Task: estimate the revM06 result for K₂InSbI₆ [R3, No. 146].
Answer: calculated lowest direct band-gap energy E_dir 2.736 eV

Q: What does HSE06 give for CaAg₂SnTe₄ [I4̄2m, No. 121]?
A: The calculated lowest direct band-gap energy E_dir is 1.416 eV and the mh* (harmonic average over directions) is 0.387 mₑ.

Q: What does HSE06+D3 give for C10H14O4Pt [P-1] (-1.6% biaxial strain in the (001) plane)?
A: The calculated lowest direct band-gap energy E_dir is 3.660 eV, the strain energy Es is 0.851 meV per atom and the average in-plane normal stress (+ tensile, − compressive) is -0.551 GPa.

Task: estimate the LDA result for AlN [R3m].
Answer: calculated lowest direct band-gap energy E_dir 4.447 eV
In experiments on AlN (F-43m), the smallest direct gap is 5.93 eV (film, spectroscopic ellipsometry).

Task: estimate the B1WC result for K2NiF4-type Ca₂GeO₄ (biaxially strained by +0.75% in the (001) plane).
Answer: calculated lowest direct band-gap energy E_dir 5.277 eV

Task: estimate the PBEsol result for quartz-type GeO₂ (uniaxial ε_[0001] = -3%, ε⊥ = 0).
Answer: calculated lowest direct band-gap energy E_dir 3.434 eV
Experimentally, unstrained GeO2 (hexagonal, quartz type, P3121) has a band gap of 6.6 eV.

Q: What does SCAN+rVV10 give for Cd₄ZnO₅ [I4, No. 79] (remark: doubtful: the gap is so narrow that the bands may be crossed or inverted)?
A: The calculated lowest direct band-gap energy E_dir is 1.167 eV.
In the lab, Cd0.8Zn0.2O (alloy, Fm-3m) shows an optical gap of 2.52 eV (film, Optical gap).

Task: estimate the r2SCAN0 result for In3Ga2BP6 [P3m1].
Answer: calculated lowest direct band-gap energy E_dir 1.426 eV

Q: What does HSE06 give for MgCd₃Te₄ [P4̄3m, No. 215]?
A: The calculated lowest direct band-gap energy E_dir is 1.965 eV.

Task: estimate the HSE06 result for Cd₇S₃Te₄ [R3m, No. 160].
Answer: calculated lowest direct band-gap energy E_dir 0.876 eV

Task: estimate the GW (G₀W₀@r2SCAN) result for MgZn₄SSe₄ [R3m, No. 160] (biaxially strained by -0.75% in the (101̄0) plane).
Answer: calculated lowest direct band-gap energy E_dir 2.869 eV

Q: What does r2SCAN50 give for In₃Al₂PSb₄ [C2, No. 5] (ε_biax = +3% in the (001) plane, all other strains zero)?
A: The calculated lowest direct band-gap energy E_dir is 2.547 eV.

Task: estimate the SCAN result for Au₄InGaAl₂S₈ [Amm2, No. 38].
Answer: calculated lowest direct band-gap energy E_dir 0.407 eV

Q: What does HSE06+D3 give for ScOI [C2/m, No. 12] (biaxially strained by -2% in the (100) plane)?
A: The calculated lowest direct band-gap energy E_dir is 3.452 eV, the strain energy Es is 9.533 meV per atom and the average in-plane normal stress (+ tensile, − compressive) is -3.371 GPa.

Q: What does GLLB-SC give for Ba2AlGaSn2H2 [P3m1] (+1.5% uniaxial strain along [0001])?
A: The calculated lowest direct band-gap energy E_dir is 0.735 eV.

Q: What does SOGGA give for CSe₂ [P4₂/mnm, No. 136]?
A: The calculated lowest direct band-gap energy E_dir is 2.418 eV.

Task: estimate the HSE06 result for Sn₂HfF₈ [C2/m, No. 12] (ε_biax = +1.5% in the (001) plane, all other strains zero).
Answer: calculated lowest direct band-gap energy E_dir 5.268 eV

Task: estimate the HSE06 result for Al₇P₂As₃N₂ [R3m, No. 160].
Answer: calculated lowest direct band-gap energy E_dir 0.317 eV

Q: What does PBEsol+SOC give for KLuS₂ [P6₃/mmc, No. 194]?
A: The calculated lowest direct band-gap energy E_dir is 2.901 eV.

Q: What does PBEsol give for Cs₆OSe₂ [P3̄m1, No. 164]?
A: The calculated lowest direct band-gap energy E_dir is 1.997 eV.

Q: What does r²SCAN give for FeGaAl [I4mm, No. 107]?
A: The calculated lowest direct band-gap energy E_dir is 0.638 eV.

Task: estimate the BLYP result for Sr2ScTaO6 [P4/mmm].
Answer: calculated lowest direct band-gap energy E_dir 1.567 eV

Q: What does HSE06 give for RbBrI₆ [R3̄m, No. 166] (remark: doubtful: the step to a band edge, which was taken from another method's bands, may not hold here)?
A: The calculated lowest direct band-gap energy E_dir is 1.770 eV.

Q: What does HSE06 give for CsLaTi₂O₆ [P4/mmm, No. 123]?
A: The calculated lowest direct band-gap energy E_dir is 3.037 eV.